Simulation summary

Q: What does PBEsol give for HfNiSi2 (space group Pmn21)?
A: The lowest optical phonon at the zone centre (negative if imaginary) is 91.95 cm⁻¹, the electron-phonon coupling constant λ is 0.331 and the electrons' mean free path at 300 K is 6.881 nm.

Task: estimate the optPBE-vdW result for MoRh2Al3 (space group P4/mmm).
Answer: volume 14.2 Å³ per atom

Q: What does PBEsol give for CdSiN₂ (space group No. 122) (remark: without LO-TO splitting)?
A: The highest zone-center phonon frequency is 895 cm⁻¹.

Task: estimate the SevenNet-l3i5 (machine-learned potential) result for RbMgCsF4 (space group I4mm).
Answer: shear modulus (Hill average) 17.16 GPa, Young's modulus (Hill average) 43.19 GPa, elastic constant C11 65.76 GPa, elastic constant C12 25.92 GPa, elastic constant C13 16.85 GPa and elastic constant C33 34.63 GPa

Task: estimate the PBEsol result for GaAl₂P₃ (space group No. 119) (-1.2% [001] uniaxial strain).
Answer: volume 20.2 Å³ per atom

Q: What does PBEsol give for LaYPd₄Al₂ (space group No. 187)?
A: The formation energy is -0.90 eV per atom.

Q: What does r²SCAN give for Cs₂Rb₂OBr₂ (space group No. 139) (remark: doubtful)?
A: The hole mass (harmonic mean over directions) is 1.388 m_e.

Q: What does r2SCAN+D3(BJ)-ATM+SOC give for HfZnIn₂ (space group No. 12)?
A: The volume is 19.4 Å³ per atom.

Q: What does LDA give for Nb2MoAlC2 (space group P63mc)?
A: The volume is 12.7 Å³ per atom.

Task: estimate the PBEsol result for macedonite (PbTiO₃) (+0.75% [110] uniaxial strain).
Answer: volume 12.6 Å³ per atom
When unstrained PbTiO3 (P4mm) is measured, the volume is 12.67 Å³/atom (158 K, diffraction).

Task: estimate the r²SCAN result for HfCuAl (space group No. 129) (fixed HfCuSn cell).
Answer: mean distance to the nearest neighbour 2.683 Å and mean distance from the Al site to its 9 nearest neighbours 2.774 Å

Task: estimate the SevenNet-0 (machine-learned potential) result for SnNb2O6 (space group C2/c) (-3.6% uniaxial strain along [100], other dimensions held).
Answer: energy relative to the unstrained cell 8.469 meV/atom and uniaxial stress, positive in tension -5.652 GPa

Task: estimate the HSE06 result for In₃Se₂SF₃ (space group No. 155).
Answer: calculated band gap 1.66 eV

Task: estimate the PBEsol+D3(BJ) result for RbGeO₆I (space group No. 149).
Answer: static dielectric constant 7.2

Q: What does HSEsol give for NaSrInF6 (space group P312) (at 7.5 GPa)?
A: The calculated band gap is 7.91 eV.

Task: estimate the TPSS result for ZrIn₂Ga (space group No. 139).
Answer: volume 20.5 Å³ per atom

Task: estimate the PET-OMAD-S (machine-learned potential) result for 3R-LaCuO₂.
Answer: volume 18.0 Å³ per atom
As measured, it has a volume of 18.10 Å³/atom (diffraction).

Q: What does r²SCAN give for P₄Se₃ (space group No. 166) (remark: doubtful: it includes the strain energy of another functional's geometry)?
A: The formation energy is 0.14 eV per atom.

Task: estimate the HSE06 result for Cd₆Te₅Se (space group No. 8).
Answer: highest zone-centre vibration of the computed cell 171.8 cm⁻¹ and energy of mixing from CdSe and CdTe in the R3m structure 8.407 meV/atom

Q: What does TASK give for FrLuTe2 (space group P63/mmc)?
A: The mean electron effective mass is 0.48 electron masses.

Task: estimate the MACE-MPA-0 (machine-learned potential) result for Ga₂Y₂BN₅ (space group No. 44).
Answer: lowest optical phonon at the zone centre (negative if imaginary) -578.3 cm⁻¹

Task: estimate the MS0 result for NaSbSe₂ (space group No. 166) (+1.5% biaxial strain parallel to (112̄0), zero out-of-plane strain).
Answer: energy relative to the unstrained cell 2.878 meV/atom and mean in-plane stress, positive in tension 1.368 GPa

Q: What does r²SCAN give for BeAu₂GeO₄ (space group No. 82)?
A: The density of states within about 0.4 eV of the Fermi level is 0.468 states/eV per atom and the highest zone-centre vibration of the computed cell is 807.8 cm⁻¹.

Q: What does PBEsol give for Cs₂Pb₂BrCl₅ (space group No. 8) (remark: without LO-TO splitting)?
A: The highest zone-center phonon frequency is 224 cm⁻¹.

Q: What does r²SCAN give for Zn₄SiGe₃N₈ (space group No. 1)?
A: The volume is 11.1 Å³ per atom.

Q: What does PBEsol give for FePt₂Cu (space group No. 123)?
A: The formation energy is -0.20 eV per atom.

Q: What does vdW-DF-cx give for Cs₂LiAlCl₆ (space group No. 225) (+0.75% (111) biaxial strain)?
A: The lowest optical phonon at the zone centre (negative if imaginary) is 62.52 cm⁻¹.

Q: What does HISS give for PbGe₁₂Si₃ (space group No. 156)?
A: The volume is 22.8 Å³ per atom.

Q: What does PET-OMat-S (machine-learned potential) give for Ga₄Al₂N₄SbP (space group No. 8)?
A: The transverse speed of sound in a polycrystal is 3.502 km/s and the elastic Debye temperature is 470.4 K.

Task: estimate the HSE06 result for B₃NP₂ (space group No. 44) (+3% [010] uniaxial strain).
Answer: calculated smallest direct gap 1.858 eV

Task: estimate the r2SCAN+D3(BJ) result for ZrTiBr₈ (space group No. 3).
Answer: lowest optical phonon at the zone centre (negative if imaginary) 32.17 cm⁻¹

Task: estimate the PBEsol result for InAl (space group No. 2) (fixed InSn cell).
Answer: mean distance to the nearest neighbour 3.206 Å and mean distance from the Al site to its 12 nearest neighbours 3.335 Å